Computed values

At the rev-vdW-DF2 level, trigonal PbGe5C2 (P3m1, #156) shows a density of states within about 0.2 eV of the Fermi level of 0.221 states/eV per atom. At the DFT (PBEsol) level, trigonal Ge2Si3C5 (P3m1, #156) (+3% isotropic strain within the (0001) plane) shows an energy relative to the unstrained cell of 31.29 meV/atom and a mean in-plane stress, positive in tension of 14.41 GPa. At the DFT (PBE) level, orthorhombic Be3NBi (Pmmm, #47) shows a density of states within about 0.2 eV of the Fermi level of 0.281 states/eV per atom. According to SevenNet-0+D3(BJ) (machine-learned potential), Sr2InTaO6 (C2/m) has a volume of 13.6 Å³/atom. In experiments on it, the volume is 13.61 Å³/atom (diffraction).